Calculated properties

AgZn2GaTe4 in I-42m | PET-OMat-S (machine-learned potential) | formation energy per atom -0.38 eV atom⁻¹
SrPb5Te6 in C2/m | HSE (remark: without LO-TO splitting) | highest phonon wavenumber at q = 0 (without LO–TO splitting) 122 cm^-1
2H-WS2 in P63/mmc, -1% biaxial strain in the (0001) plane | r2SCAN+D3(BJ) | calculated minimum direct energy gap 2.042 eV [experiment: unstrained WS2 (P63/mmc): smallest direct gap = 1.97 eV (spectroscopic ellipsometry)]
GaNbO4 in P2/c | vdW-DF2 | G<sub>H</sub> 68.28 GPa | Young's modulus E in the Hill approximation 181.2 GPa | Poisson's ratio ν<sub>H</sub> in the Hill approximation 0.327 | polycrystalline P-wave velocity 6.977 km/s | polycrystalline transverse sound velocity 3.537 km/s
ordered TiGa<sub>0.5</sub>Al<sub>1.5</sub> in R-3m, No. 166 | r²SCAN | volume 15.6 A^3/atom
MgCa<sub>3</sub> in Pm-3m, No. 221 | LDA (remark: doubtful) | average Fermi velocity 3.267 10⁵ m/s
Nb<sub>2</sub>HfN in P4/nmm, No. 129 | r²SCAN | volume 15.1 A^3/atom
SnTi2S2Se4 in C2 | HSE06+D3(BJ) | formation energy per atom -1.02 eV atom⁻¹
CoCuPd8 in Cmmm | r²SCAN | lowest zone-center optical phonon frequency (negative if imaginary) 84.78 cm^-1
Rh<sub>3</sub>Ca<sub>2</sub>As in R-3m, No. 166, ε<sub>biax</sub> = +1% in the (0001) plane | HSE12s | volume 17.5 A^3/atom
ordered PbSe<sub>0.75</sub>Te<sub>0.25</sub> in Pmmm, No. 47 | PET-MAD-S 1.6 (machine-learned potential) | formation energy per atom -0.63 eV atom⁻¹
gamma-TiAl in P4/mmm | LDA | volume 15.2 A^3/atom
ordered In<sub>0.25</sub>Ga<sub>0.5</sub>Al<sub>0.25</sub>Sb in I-4, No. 82, under uniaxial strain of +3% in the [110] direction | GGA-PBEsol | total energy per atom referenced to zero strain 5.839 meV atom⁻¹ | uniaxial normal stress (compression negative) 2.036 GPa
AlInScN<sub>3</sub> in P3m1, No. 156, ε<sub>biax</sub> = -1% in the (0001) plane | GGA-PBEsol | volume 10.5 A^3/atom
InZnGaAl2 in I4mm | r²SCAN | density of states within about 0.2 eV of the Fermi energy 0.319 states/eV per atom | direction-averaged Drude plasma frequency 7.335 eV | free-carrier plasma energy in the ab plane 7.969 eV | Drude plasma energy ħω_p along the c axis 5.866 eV | product of resistivity and electron mean free path, averaged over directions 11.30 10⁻¹⁶ Ω m² | basal-plane resistivity scaling figure of merit (ρ<sub>0λ</sub>) 9.958 10⁻¹⁶ Ω m²
Pd<sub>2</sub>Si in P4/nmm, No. 129 | MACE-MPA-0 (machine-learned potential) | lowest zone-center optical phonon frequency (negative if imaginary) 58.57 cm^-1
ZnAu<sub>2</sub>SiS<sub>4</sub> in Pmn2<sub>1</sub>, No. 31 | r²SCAN | one-third of the trace of the high-frequency dielectric tensor 6.800 | polarization-averaged long-wavelength refractive index 2.608
CdSr<sub>2</sub>Si in Amm2, No. 38 | PET-OMAD-S (machine-learned potential) | formation energy per atom -0.34 eV atom⁻¹
SnCu in Cmcm | GGA-PBEsol | electron-phonon resistivity at 300 K 7.5 micro-ohm cm
perovskite MgKF<sub>3</sub>, +3.38% shear, axes [001] and [110] | HSE | calculated minimum direct energy gap 9.696 eV | total energy per atom referenced to zero strain 2.239 meV atom⁻¹ | shear stress 1.662 GPa
ordered BeCd<sub>0.5</sub>Zn<sub>0.5</sub>Te<sub>2</sub> in P3m1, No. 156 | GGA-PBEsol | low-frequency dielectric constant 9.9
NbAlO<sub>4</sub> in I4<sub>1</sub>md, No. 109, +1.5% shear, axes [001] and [100] | HSE | lowest zone-center optical phonon frequency (negative if imaginary) 81.73 cm^-1
ordered Mg<sub>0.4</sub>Zn<sub>0.6</sub>Se<sub>0.8</sub>Te<sub>0.2</sub> in R3m, No. 160, under uniaxial strain of -1.2% in the [1-100] direction | r²SCAN (remark: without LO-TO splitting) | highest phonon wavenumber at q = 0 (without LO–TO splitting) 340 cm^-1
InSnI3 in C2/m | LDA | volume 36.7 A^3/atom
TaGaO<sub>4</sub> in C2/m, No. 12 | r2SCAN+rVV10 | formation energy per atom -2.71 eV atom⁻¹
Ba4Pd4Te3Se in Imm2, +1% biaxial strain in the (010) plane | r²SCAN | longest center-to-vertex distance in the Te coordination polyhedron 2.767 angstrom | lattice strain Δd/d<sub>0</sub> of the (010) planes -0.763 %
Nb<sub>3</sub>HfN<sub>4</sub> in Pmmm, No. 47 | PET-OMAD-S (machine-learned potential) | formation energy per atom -1.37 eV atom⁻¹
SrKP in R-3m, No. 166 | HSE | calculated E<sub>g</sub> 1.20 eV
Cu<sub>2</sub>ZrSc<sub>3</sub> in P4/mmm, No. 123, ε<sub>biax</sub> = +2.4% in the (001) plane | r²SCAN (remark: without LO-TO splitting) | highest phonon wavenumber at q = 0 (without LO–TO splitting) 226 cm^-1
CuNiSb<sub>2</sub> in P-3m1, No. 164 | HSEsol | density of states within about 0.2 eV of the Fermi energy 0.269 states/eV per atom | average Fermi velocity 9.642 10⁵ m/s
Cs<sub>6</sub>OTe<sub>2</sub> in Fm-3m, No. 225 | r²SCAN | hole eff. mass (directional harmonic avg.) 0.657 m_e
Al<sub>3</sub>AgSc<sub>3</sub>Ge<sub>2</sub> in P-62m, No. 189 | TASK | density of states within about 0.2 eV of the Fermi energy 0.492 states/eV per atom